Simulation summary

Crystal	Space group	Case	Method	Remark	Result	experiment
RuRhAl<sub>2</sub>	No. 225	neutral aluminum-on-rhodium antisite defect (AlRh), 32-atom cell, from the pure elements	r2SCAN-L	doubtful: it includes the strain energy of another functional's geometry	defect formation enthalpy ΔH<sub>f</sub> 1.4 eV	-
Sc4IrCoNi2	R-3m	(11-20) surface, 11.1 Å film	MACE-MPA-0 (machine-learned potential)	-	surface energy 1.4 J/m2	-
face-centered cubic Au	-	substitutional hafnium impurity (HfAu), 1 in 27	optPBE-vdW	doubtful	substitution energy E<sub>sub</sub> -1.6 eV	-
Ti<sub>5</sub>Pd	No. 65	tungsten-for-titanium substitution (WTi) (site 2 of 3), 1 in 20	PBEsol	-	electronic density of states near the Fermi level (within about 0.4 eV) 1.407 states/eV per atom	-
Pt<sub>2</sub>AuSn<sub>4</sub>	-	thin film exposing the (0001) face, about 9 Å thick (on the ordered crystal's own axes), with Si for the outermost Sn	r2SCAN	-	WF 4.8 eV	-
Mg<sub>2</sub>SeI<sub>2</sub>	-	2D sheet	PBEsol	-	E<sub>vac</sub> − E<sub>VBM</sub> 6.1 eV	-
Pb<sub>5</sub>S<sub>2</sub>Se<sub>2</sub>Te	No. 8	neutral lithium in an interstitial position (Li<sub>i</sub>), 30-atom cell	r2SCAN	-	maximum displacement of a host atom from its unrelaxed position 0.297 angstrom	-
NaCu<sub>2</sub>H<sub>2</sub>Se<sub>2</sub>O<sub>10</sub>	No. 12	neutral vacancy on the oxygen sublattice (VO) (site 2 of 4), 34-atom cell, from the pure elements	r2SCAN	-	defect formation enthalpy ΔH<sub>f</sub> 0.0 eV	-
Na2Li2CaBi2	R-3m	-	AM05	-	calculated widest DOS gap near the Fermi level E<sub>F</sub> 0.348 eV; calculated energy gap between occupied and unoccupied states 0.348 eV	-
SnAs	-	(10-10) film, about 10 Å thick, with Au for the outermost As	r2SCAN	-	calculated band gap 0.0 eV	-
Zr<sub>6</sub>NbAu	No. 12	gallium-for-gold substitution (GaAu), 1 in 4	r2SCAN	-	lattice parameter along the a axis 6.679 angstrom; unit-cell parameter b 6.672 angstrom; lattice constant c 8.384 angstrom; average distance from the dopant site to its 8 nearest neighbors 2.939 angstrom; relative change in mean atomic volume -0.263 %	-
ordered GaP<sub>0.4</sub>Sb<sub>0.6</sub> (11-20)	No. 160	8.3 Å film	r2SCAN	-	surface energy 0.5 J/m2	-
CoSi<sub>4</sub>	No. 139	-	BEEF-vdW	-	electronic density of states near the Fermi level (within about 0.4 eV) 0.291 states/eV per atom	-
SrPd6Sb4	P-6m2	Eu substituting for Sr, 1 in 6	PBEsol	-	electronic density of states near the Fermi level (within about 0.4 eV) 0.521 states/eV per atom; spin polarization ratio near the Fermi energy 12.96 %; total spin magnetic moment of the cell 6.922 μ_B; maximum spin magnetic moment on a single atom 6.785 μ_B	-
Ti<sub>4</sub>InSnC<sub>2</sub> (11-20)	No. 187	7.8 Å film	HSE06	doubtful: it includes the strain energy of another functional's geometry	surface energy 2.3 J/m2	-
TiNbSn<sub>4</sub>	No. 140	-	WC	-	electronic density of states near the Fermi level (within about 0.4 eV) 0.673 states/eV per atom	-
V<sub>3</sub>CrSe<sub>8</sub>	No. 166	2D sheet, 1 layer	PBEsol+DMFT	-	largest paramagnetic-state d-shell local moment at long times 2.747 μ_B; maximum short-time (τ = 0) d-shell moment 3.098 μ_B	-
FeNi5P	P4/mmm	Co substituting for Fe, 1 in 4	r2SCAN	-	electronic density of states near the Fermi level (within about 0.4 eV) 0.518 states/eV per atom; spin polarization ratio near the Fermi energy -31.13 %; total spin magnetic moment of the cell 18.24 μ_B; maximum spin magnetic moment on a single atom 3.410 μ_B	-
CoTiO3	R-3	-	PBEsol	-	volume per atom 10 A^3/atom	volume 10.27 Å³/atom (diffraction)
BaSrCaFeO6	F-43m	neutral Ba interstitial, 30-atom cell	HSE06	-	total spin magnetic moment of the cell 10 μ_B; maximum spin magnetic moment on a single atom 2.672 μ_B	-
La<sub>6</sub>AlTe<sub>2</sub> (10-10)	No. 189	7.5 Å film	HSE06	-	calculated band gap 0.0 eV	-
Ta<sub>2</sub>SnO<sub>6</sub> (1 1 0)	No. 12	7.1 Å film	PBEsol	doubtful: the cells may differ in a second way, such as a distortion that only some of them made, so their differences needn't come from the stated change	surface energy 0.6 J/m2	-
Co2TeO3Cl2	P21/m	-	HISS	-	calculated band gap 4.7 eV	-
CdCN<sub>2</sub>	No. 166	hafnium-for-cadmium substitution (HfCd), 1 in 8	LDA	doubtful: it includes the strain energy of another functional's geometry	substitution energy E<sub>sub</sub> -2.1 eV	-